Calculations on the (11-20) Pd3Au2In2Sn surface (space group R3m, No. 160) (t_film = 11.1 Å) with optB88-vdW (remark: doubtful: the cells may differ in a second way, such as a distortion that only some of them made, so their differences needn't come from the stated change) yield a DOS near E_F (about ±0.2 eV) of 0.368 states/eV per atom.

Calculations on alpha-copper gallium oxide with rev-vdW-DF2 yield a calculated widest gap in the density of states around E_F of 0.528 eV and a calculated ε(lowest unoccupied) − ε(highest occupied) of 0.528 eV. When it is measured, the band gap is 2.55 eV (powder, optical absorption).

Calculations on the (001) TiPd2 surface (space group I4/mmm, No. 139) (t_film = 17.2 Å) with r2SCAN+SOC yield a workfunction of 4.60 eV.

With DFT (r2SCAN), we obtain for a Ta_{Ge} center (site 2 of 2) in hexagonal iron germanide (space group P6/mmm, No. 191) (1 out of 18) a DOS near E_F (about ±0.4 eV) of 0.589 states/eV per atom, a spin polarization near E_F of -6.81 %, a net spin magnetic moment per cell of 35.12 μB and a largest local magnetic moment (spin contribution) of 2.171 μB.

With DFT (r2SCAN), we obtain for a Fe_{In} center (site 5 of 6) in In8P5As3 (space group Cm, No. 8) (1 out of 16) a net spin magnetic moment per cell of 5 μB and a largest local magnetic moment (spin contribution) of 3.601 μB.

With DFT (r2SCAN), we obtain for a C_{O} center in cubic strontium titanium oxide (1 out of 24) a calculated widest gap in the density of states around E_F of 0.517 eV and a calculated ε(lowest unoccupied) − ε(highest occupied) of 0.517 eV. In experiments on undoped SrTiO3 (Pm-3m), the band gap is 3.1 eV (powder, diffuse reflectance).

Calculations on a Na_{Ba} center in Ba2CaS3 (space group P-3m1, No. 164) (1 out of 8) with vdW-DF-cx (remark: doubtful: the moment doesn't fit the electron count, so bands are partly filled on this k-mesh) yield a net spin magnetic moment per cell of 0.532 μB and a largest local magnetic moment (spin contribution) of 0.059 μB.

With rMS-RPBEl, we obtain for a Pt_{Mg} center in magnesium cyanamide (MgCN2) (space group R-3m, No. 166) (1 out of 16) (remark: doubtful: it includes the strain energy of another functional's geometry) a substitutional energy of 5.63 eV.